{"formula": "orthorhombic PbSe", "sg": "Cmcm", "xc": "PBE", "magnetization M [Bohr magnetons per atom]": 0.00}
{"formula": "monoclinic AlICl2", "sg": "C2/m", "xc": "r²SCAN+D4", "magnetization M [Bohr magnetons per atom]": 0.00}
{"formula": "monoclinic CsNiSe2H", "sg": "P21/m", "xc": "DD-r²SCANH with spin-orbit coupling", "difference between the lowest direct and fundamental band gaps (E_dir − Eg) in DD-r2SCANH [eV]": 0.00}
{"formula": "AcSbS", "sg": "P4/nmm", "xc": "r2SCAN", "theoretical Eg [eV]": 0.00}
{"formula": "tetragonal Rb2PoBr6", "sg": "P42/m", "xc": "r²SCAN+rVV10", "density ρ [g cm⁻³]": 3.87, "cohesive energy of the solid [eV/atom]": 2.65}
{"formula": "tetragonal CoKO2", "sg": "I-42d", "xc": "HSE06", "magnetization M [Bohr magnetons per atom]": 0.00}
{"formula": "ZrI2", "sg": "Pmn21", "xc": "HSE06", "theoretical Eg [eV]": 0.67, "measured": "band gap 0.1 eV (β (WTe2 type), approximate, electrical)"}
{"formula": "orthorhombic AuYSe2", "sg": "Pnnm", "xc": "r²SCAN+rVV10", "V/N [Å³/atom]": 25.1}
{"formula": "tetragonal FeCsCl4", "sg": "I41/a", "xc": "PBE", "density ρ [g cm⁻³]": 2.48, "ΔE vs. competing phases [meV per atom]": 12, "cohesive energy of the solid [eV/atom]": 3.21, "measured": "FeCsCl4 (BaSO4 type, Pnma): density 2.74 g/cm³ (single crystal)"}
{"formula": "tetragonal Ga4InAs4P", "sg": "I-4", "xc": "r2SCAN", "magnetization M [Bohr magnetons per atom]": 0.00}
{"formula": "monoclinic AgGdSrS3", "sg": "C2/m", "xc": "r²SCAN+rVV10", "theoretical Eg [eV]": 1.84}
{"formula": "hexagonal Bi2Sn5Ni3Cs2", "sg": "P6/mmm", "xc": "r2SCAN", "magnetization M [Bohr magnetons per atom]": 0.00}
{"formula": "monoclinic ZrHfSiO6", "sg": "C2/c", "xc": "PBE", "magnetization M [Bohr magnetons per atom]": 0.00}
{"formula": "tetragonal GaV5B2", "sg": "I4/mcm", "xc": "r2SCAN", "theoretical Eg [eV]": 0.00}
{"formula": "monoclinic TeSO5", "sg": "P21", "xc": "r²SCAN+rVV10", "formation energy [eV/atom]": -1.24}
{"formula": "monoclinic PaLi3Se4", "sg": "P2/c", "xc": "r²SCAN+rVV10", "shear modulus G [GPa]": 20, "E-modulus [GPa]": 51}
{"formula": "trigonal Bi2LaLi2K", "sg": "P-3m1", "xc": "r2SCAN", "formation energy [eV/atom]": -0.86}
{"formula": "cubic CaC2", "sg": "Pa-3", "xc": "r2SCAN", "V/N [Å³/atom]": 16.5, "measured": "CaC2 (P-1): volume 16.32 Å³/atom (diffraction)"}
{"formula": "hexagonal Mg5N3Br", "sg": "P-6m2", "xc": "r2SCAN", "V/N [Å³/atom]": 14.7}
{"formula": "cubic Re2MoV", "sg": "Fm-3m", "xc": "r2SCAN", "compression modulus [GPa]": 308}
{"formula": "Mg2CrO4", "sg": "Fd-3m", "xc": "PBE", "formation energy [eV/atom]": -2.30}
{"formula": "LaBeCl5", "sg": "C2/c", "xc": "r²SCAN+rVV10", "density ρ [g cm⁻³]": 3.06, "cohesive energy of the solid [eV/atom]": 4.40}
{"formula": "LiFe2WO6", "sg": "Fdd2", "xc": "r²SCAN+U", "V/N [Å³/atom]": 10.8}
{"formula": "monoclinic CoSO4F", "sg": "C2/c", "xc": "r²SCAN+U", "V/N [Å³/atom]": 12.0}
{"formula": "orthorhombic CdBa2As2", "sg": "Cmc21", "xc": "HSE06", "V/N [Å³/atom]": 32.8, "measured": "volume 32.18 Å³/atom (150 K, diffraction)"}
{"formula": "TlCoCl3", "sg": "Pnma", "xc": "r²SCAN+U+rVV10", "V/N [Å³/atom]": 23.0}
{"formula": "orthorhombic TaB2C", "sg": "Pmma", "xc": "r2SCAN", "formation energy [eV/atom]": -0.02}
{"formula": "tetragonal BeIr5TaP", "sg": "P4/mmm", "xc": "r2SCAN", "magnetization M [Bohr magnetons per atom]": 0.00}
{"formula": "orthorhombic Th2ONTe2", "sg": "Immm", "xc": "optB86b-vdW", "density ρ [g cm⁻³]": 8.95, "density of states at the Fermi level [per eV per atom]": 0.09}
{"formula": "monoclinic NiPbF4", "sg": "C2/c", "xc": "r²SCAN+U", "density ρ [g cm⁻³]": 7.06, "ΔE vs. competing phases [meV per atom]": 15}
{"formula": "Hg3Au2S4", "sg": "I-42m", "xc": "r²SCAN+rVV10", "formation energy [eV/atom]": -0.09}
{"formula": "trigonal PtBa3Po2", "sg": "P-3m1", "xc": "r²SCAN+rVV10", "V/N [Å³/atom]": 40.6}